Calculations on Ge2SbScTe5 (space group #8) with r²SCAN yield a mean distance d_avg of the 6 nearest atoms from the Sc site of 2.972 Å.
Calculations on InN3Sc2 (space group #12) (+3% shear strain between [010] and [100]) with GGA-PBEsol yield a theoretical band-gap energy of 0.70 eV.
Calculations on Al2Ga2InP5 (space group #160) with GFN1-xTB (tight binding) yield an atomic volume of 22.7 Å3/atom.
As measured, SiO2 (P41212) has a highest zone-centre phonon of 1196 cm⁻¹ (powder, infrared spectroscopy). Calculations on alpha-cristobalite SiO2 (space group P41212) with r²SCAN (remark: without LO-TO splitting) yield a top zone-centre optical mode of 1199 cm-1.
With GGA-PBE, we obtain for Ta3NbTi2C6 (space group Pm) (+0.75% biaxial strain in the (001) plane) a lattice parameter a of 5.469 Å, a unit-cell edge length b of 3.164 Å, a cell length c of 7.645 Å, a density of 10.09 g/cm3, a mean NN distance of 2.202 Å and a distance from niobium to the closest atom in its first coordination shell of 2.203 Å.
With GGA-PBEsol, we obtain for La4LuSc3Si4 (space group #12) (-0.5% uniaxial strain along [001]) an atomic volume of 24.6 Å3/atom.
With GGA-PBE, we obtain for Co4NiRh2 (space group #44) (-0.8% biaxial strain in the (100) plane) a distance from Ni to its farthest first-shell neighbor of 2.754 Å and a strain perpendicular to the (100) plane of 0.583 %.
Calculations on AlInSeTe (space group #156) (+1.6% biaxial strain in the (0001) plane) with HSE06@PBE yield a theoretical Eg (direct) of 0.833 eV.
Calculations on LiPtSi (space group #216) with SevenNet-l3i5 (machine-learned potential) yield a formation enthalpy of -0.59 eV atom⁻¹.
Calculations on GaNiO5Sr2 (space group #46) with r²SCAN yield a magnetization M of 0.11 μB/atom.
Calculations on BaO6PbTi2 (space group #25) with PBEsol+U (remark: doubtful) yield a me* of 0.76 m0.
With r²SCAN, we obtain for InGa2P3 (space group I-4m2) an elastic modulus C33 of 128.3 GPa, an elastic modulus C44 of 58.50 GPa, a Poisson's ratio (Voigt–Reuss–Hill average) of 0.257, an estimated Vickers hardness (empirical correlation) of 7.053 GPa, a polycrystalline longitudinal sound velocity of 5.715 km/s and a transverse elastic wave velocity in the polycrystal of 3.268 km/s.